First-principles data

When ilmenite-type MgGeO<sub>3</sub> [R-3] (ε_[0001] = -0.5%, uniaxial) is calculated with PBEsol (remark: without LO-TO splitting), the ω<sub>max</sub>(Γ) is 690 cm^-1. When unstrained MgGeO3 (R-3) is measured, the highest zone-centre phonon is 719 cm⁻¹ (powder, 293 K, Raman spectroscopy).
We ran PET-OMAD-S (machine-learned potential) on Mg<sub>2</sub>Hg<sub>4</sub>STe<sub>5</sub> [P3m1] and found that its lowest zone-center optical phonon frequency (negative if imaginary) is 10.39 cm^-1.
When Ir<sub>4</sub>Tl<sub>4</sub>AlB [C2/m] is calculated with HSE06, the density of states N(E) averaged over approximately E<sub>F</sub> ± 0.2 eV is 0.298 states/eV per atom.
We ran PBEsol on Cd5MgS4Se2 [Pmm2] (remark: doubtful) and found that its ε<sub>s</sub> is 9.6.
When hexagonal BaNiO3 [P63mc, No. 186] (-1% biaxial strain in the (0001) plane) is calculated with PET-OMat-S (machine-learned potential), the E<sub>strained</sub> − E<sub>unstrained</sub> is 1.839 meV per atom and the direction-averaged in-plane stress σ<sub>ip</sub> (positive for tension) is -2.203 GPa.
We ran MS-B86bl on RhSn<sub>2</sub> [I4/mcm] and found that its density of states N(E) averaged over approximately E<sub>F</sub> ± 0.2 eV is 0.379 states/eV per atom.
When Sb<sub>2</sub>Se<sub>3</sub> [P2<sub>1</sub>/m] is calculated with MACE-MPA-0 (machine-learned potential) (remark: doubtful: it relaxed to a cell whose proportions differ from the given one's by over 8%), the formation energy from the elements is -0.25 eV/atom. As measured, Sb2Se3 (Pnma) has a formation enthalpy of -30.5 kcal/mol, or -0.265 eV/atom (298 K, high-temperature calorimetry).
When Au<sub>3</sub>Ag<sub>2</sub> [C2/m] ((001) plane strained biaxially by -2.4%) is calculated with PBEsol, the density of states N(E) averaged over approximately E<sub>F</sub> ± 0.2 eV is 0.279 states/eV per atom and the direction-averaged in-plane stress σ<sub>ip</sub> (positive for tension) is -3.060 GPa.
We ran HSE06 on Mg<sub>3</sub>HfTi<sub>2</sub>N<sub>6</sub> [C2/m] (remark: without LO-TO splitting) and found that its ω<sub>max</sub>(Γ) is 717 cm^-1.
When BaRuRhP<sub>2</sub> [I-4m2] is calculated with r2SCAN, the ρ is 6.716 g/cm3, the average nearest-neighbor distance ⟨d<sub>NN</sub>⟩ is 2.544 Å, the unit cell dimension a is 3.978 Å, the lattice constant c is 12.60 Å and the Ba-site bond length averaged over the 16 nearest neighbours is 3.573 Å.
We ran PBEsol+SOC on NaLi2InP2 [P-3m1] and found that its electron effective mass m* is 0.38 m0.
We ran HSE06 on Cs<sub>2</sub>SF<sub>4</sub>Cl<sub>2</sub> [I4/m] and found that its computed energy band gap is 3.15 eV.
We ran PET-OMat-S (machine-learned potential) on Ca3La2 [R-3m] (at 2 GPa) (remark: without LO-TO splitting) and found that its ω<sub>max</sub>(Γ) is 167 cm^-1.
When ZrNi<sub>6</sub>Al [P4/mmm] is calculated with LDA, the density of states N(E) averaged over approximately E<sub>F</sub> ± 0.2 eV is 0.711 states/eV per atom.
When Cu<sub>2</sub>NiGeS<sub>4</sub> [I-4] is calculated with PBEsol, the lowest zone-center optical phonon frequency (negative if imaginary) is 89.39 cm^-1.
When Cl [P2<sub>1</sub>/c] is calculated with HSE06+D3(BJ) (remark: doubtful: it relaxed to a cell whose proportions differ from the given one's by over 8%), the computed energy band gap is 4.25 eV.
We ran r2SCAN on La<sub>4</sub>S<sub>2</sub>TeSeH<sub>4</sub> [C2/m] ((010) plane strained biaxially by -1.5%) and found that its lowest zone-center optical phonon frequency (negative if imaginary) is 84.93 cm^-1, its average electronic part of the relative permittivity is 7.420 and its zero-frequency electronic refractive index (directional average) is 2.724.
We ran r2SCAN on InB<sub>4</sub>AsSb<sub>4</sub> [R3m] and found that its density of states N(E) averaged over approximately E<sub>F</sub> ± 0.2 eV is 0.208 states/eV per atom.
We ran HISS on Zr<sub>2</sub>CuH<sub>2</sub> [I4/mmm] (constrained to the Zr<sub>2</sub>PdH<sub>2</sub> lattice) (remark: doubtful: it relaxed to a cell whose proportions differ from the given one's by over 8%) and found that its density of states N(E) averaged over approximately E<sub>F</sub> ± 0.2 eV is 0.270 states/eV per atom.
We ran PBEsol on RbLiS [P-6m2] and found that its formation energy from the elements is -1.17 eV/atom.
We ran PBEsol on ordered Ga<sub>0.75</sub>Al<sub>0.25</sub>P<sub>0.5</sub>Sb<sub>0.5</sub> [R3m] and found that its elastic constant C<sub>44</sub> is 32.03 GPa, its polycrystalline Poisson's ratio ν (Hill average) is 0.263, its H<sub>V</sub> (empirical estimate) is 5.348 GPa, its isotropic aggregate V<sub>P</sub> is 4.886 km s⁻¹, its polycrystalline transverse sound velocity is 2.769 km s⁻¹ and its θ<sub>D</sub>^el is 316.3 K.
We ran PET-OMat-S (machine-learned potential) on Mg4Co3PtSb4 [P-43m] and found that its V/N is 19.3 A^3/atom.
We ran MACE-MPA-0+D3(BJ) (machine-learned potential) on Ga<sub>2</sub>S<sub>2</sub>Se [Imm2] and found that its V/N is 22.7 A^3/atom.
We ran r2SCAN on CaY<sub>2</sub>SnO<sub>6</sub> [R3] ((10-10) plane strained biaxially by +1.5%) (remark: without LO-TO splitting) and found that its ω<sub>max</sub>(Γ) is 590 cm^-1.
We ran MS1 on chalcopyrite CuGaSe2 [I-42d] (at 1 GPa) and found that its computed energy band gap is 0.47 eV. Measurements on CuGaSe2 (chalcopyrite, I-42d) at ambient pressure find a band gap of 1.68 eV (300 K).
We ran PBEsol on Na2CdCl4 [Cmmm] and found that its formation energy from the elements is -1.54 eV/atom.
When Ra<sub>2</sub>LaPO<sub>6</sub> [Fm-3m] is calculated with HSE06, the computed energy band gap is 6.01 eV.
When MgTiCu4 [F-43m] is calculated with SevenNet-l3i5 (machine-learned potential), the isotropic aggregate V<sub>P</sub> is 5.242 km s⁻¹, the polycrystalline transverse sound velocity is 2.638 km s⁻¹ and the θ<sub>D</sub>^el is 366.7 K.
When In3GaAl3P7 [R3m] is calculated with PBEsol, the electron effective mass m* is 0.15 m0.
When Ba3CaSe4 [P4/mmm] is calculated with r2SCAN+D3(BJ)-ATM, the orientationally averaged effective hole mass (harmonic average) is 0.523 m0.
When ordered ZnS<sub>0.4</sub>Se<sub>0.6</sub> [Imm2] (ε_[010] = -2.4%, uniaxial) is calculated with r2SCAN (remark: without LO-TO splitting), the ω<sub>max</sub>(Γ) is 334 cm^-1.
We ran r2SCAN on BaRhSnGe2 [I4mm] and found that its electron-phonon resistivity at 300 K is 24.6 μΩ-cm.